- CaSr$_{2}$BN$_{3}$ (P4/mmm), (110) slab, film 10.4 angstroms in thickness: HISS electron affinity 1.2 eV
- AgTa$_{2}$ (P$\bar{1}$): PET-OMat-S (machine-learned potential) atomic volume 18 Å3/atom
- SiSn (Pnnm): MACE-MPA-0 (machine-learned potential) E$_{f}$ 0.1 eV per atom
- VNiP (P-62m), neutral V-on-P antisite (9-fold site), 27-atom cell: r2SCAN meta-GGA mean outward displacement of first-shell atoms from the defect site 0.034 Å, maximum change in position of a host atom 0.080 Å
- gallium monosulfide (GaS) (R$\bar{3}$m): DFT-LDA computed widest gap in the density of states around E$_{F}$ 1.380 eV, computed electronic gap between occupied and empty levels 1.380 eV [observed: GaS (3-layer polytype, R-3m): band gap = 2.55 eV (film, room-temperature photoluminescence)]
- Nb$_{3}$Ag$_{2}$Se$_{6}$Te (Amm2), (010) slab, film 10.2 angstroms in thickness: HSE06 hybrid DFT (remark: doubtful) electron work function 4.2 eV
- Au$_{3}$Pd$_{2}$Ca$_{2}$ (C2/m), (100) slab, film 13.4 angstroms in thickness: vdW-DF3-opt1 density of electronic states g(E) within roughly 0.2 eV on either side of the Fermi level 0.372 states/eV per atom
- TiRh3In2 (Cmmm): DFT (PBEsol) density of electronic states g(E) within roughly 0.4 eV on either side of the Fermi level 0.486 states/eV per atom
- ZnIr$_{3}$Y$_{2}$ (R$\bar{3}$m), $\mathrm{Rh_{Ir}}$, 1 in every 12 substituted: r²SCAN+rVV10 density of electronic states g(E) within roughly 0.4 eV on either side of the Fermi level 0.652 states/eV per atom
- Cs$_{2}$GeSe$_{4}$ (P$\bar{1}$), neutral $\mathrm{Xe_{i}}$, simulation box of 28 atoms: HSE06 hybrid DFT computed widest gap in the density of states around E$_{F}$ 2.601 eV, computed electronic gap between occupied and empty levels 2.601 eV
- GaNi$_{2}$V (I4/mmm), $\mathrm{Nb_{V}}$, 1 in every 8 substituted: MS-B86bl (remark: doubtful: it includes the strain energy of another functional's geometry) substitution energy -0.2 eV
- NiCs$_{2}$BrCl$_{5}$ (I4mm): PET-OMat-S (machine-learned potential) modulus of rigidity (Hill average) 4.17 GPa, polycrystalline Young's modulus (Hill) 11.13 GPa, elastic tensor component C$_{11}$ 18.87 GPa, elastic tensor component C$_{12}$ 6.13 GPa, elastic tensor component C$_{13}$ 8.44 GPa, elastic tensor component C$_{33}$ 17.29 GPa
- Sn$_{3}$In (I4/mmm), (100) slab, film 9.3 angstroms in thickness: PET-MAD-S 1.6 (machine-learned potential) surface energy σ 0.3 J m⁻²
- Ga$_{2}$Ag$_{3}$Au$_{8}$ (Cmmm), (110) slab, film 20.9 angstroms in thickness: HSE06 hybrid DFT (remark: doubtful: it includes the strain energy of another functional's geometry) surface energy σ 0.7 J m⁻²
- Au$_{3}$Pt (P$\bar{6}$m2), $\mathrm{Co_{Pt}}$, 1 in every 9 substituted: r2SCAN meta-GGA (remark: doubtful: the run may have ended in a false, metastable or unconverged electronic or spin state) average distance from the dopant site to its 12 nearest neighbors 2.831 Å
- Mg$_{5}$CaAs$_{4}$ (P$\bar{3}$m1), (11$\bar{2}$0) slab, film 8.6 angstroms in thickness: SG4 ionisation energy 4.2 eV